Calculated properties

r2SCAN gives BaAgSF (P4/nmm, no. 129) a peak center of the strongest Raman line of 63 1/cm, an area % of the strongest Raman peak of 37, a scattering efficiency of the strongest Raman line of 340 ×10⁻⁹ per cm per sr, a Raman scattering efficiency integrated over the whole spectrum of 910 ×10⁻⁹ per cm per sr and an average electronic contribution to the dielectric constant of 4.69.
r2SCAN predicts that sillenite-type Bi12SiO20 has a peak center of the strongest Raman line of 332 1/cm, an area % of the strongest Raman peak of 20, a scattering efficiency of the strongest Raman line of 620 ×10⁻⁹ per cm per sr, a Raman scattering efficiency integrated over the whole spectrum of 3100 ×10⁻⁹ per cm per sr and an average electronic contribution to the dielectric constant of 5.63. Experimentally, it has an electronic permittivity of 5.7 (long-wavelength limit of the refractive index squared).
r2SCAN+rVV10 and r2SCAN gives Ca4Sb2S (I-42d, no. 122) a peak center of the strongest Raman line of 210 1/cm, an area % of the strongest Raman peak of 35, a scattering efficiency of the strongest Raman line of 2100 ×10⁻⁹ per cm per sr, a Raman scattering efficiency integrated over the whole spectrum of 6000 ×10⁻⁹ per cm per sr and an average electronic contribution to the dielectric constant of 8.08.
r2SCAN+rVV10 and r2SCAN predicts that Si2TeSe3 (Cm) has a peak center of the strongest Raman line of 225 1/cm, an area % of the strongest Raman peak of 39, a scattering efficiency of the strongest Raman line of 2500 ×10⁻⁹ per cm per sr, a Raman scattering efficiency integrated over the whole spectrum of 6400 ×10⁻⁹ per cm per sr and an average electronic contribution to the dielectric constant of 5.28.
r2SCAN+rVV10 and r2SCAN predicts that Sr4OBr6 (P6_3mc, no. 186) has a peak center of the strongest Raman line of 98 1/cm, an area % of the strongest Raman peak of 18, a scattering efficiency of the strongest Raman line of 14 ×10⁻⁹ per cm per sr, a Raman scattering efficiency integrated over the whole spectrum of 79 ×10⁻⁹ per cm per sr and an average electronic contribution to the dielectric constant of 3.31.
r2SCAN gives Hf2(CN2)N2 (P-3m1, no. 164) a peak center of the strongest Raman line of 191 1/cm, an area % of the strongest Raman peak of 38, a scattering efficiency of the strongest Raman line of 1000 ×10⁻⁹ per cm per sr, a Raman scattering efficiency integrated over the whole spectrum of 2700 ×10⁻⁹ per cm per sr and an average electronic contribution to the dielectric constant of 5.95.
r2SCAN gives KBaAsO4 (Pnma, no. 62) a peak center of the strongest Raman line of 826 1/cm, an area % of the strongest Raman peak of 29, a scattering efficiency of the strongest Raman line of 96 ×10⁻⁹ per cm per sr, a Raman scattering efficiency integrated over the whole spectrum of 340 ×10⁻⁹ per cm per sr and an average electronic contribution to the dielectric constant of 2.89.
r2SCAN+rVV10 and r2SCAN gives MgIn2Se4 (R-3m) a peak center of the strongest Raman line of 76 1/cm, an area % of the strongest Raman peak of 42, a scattering efficiency of the strongest Raman line of 4300 ×10⁻⁹ per cm per sr, a Raman scattering efficiency integrated over the whole spectrum of 10000 ×10⁻⁹ per cm per sr and an average electronic contribution to the dielectric constant of 6.34.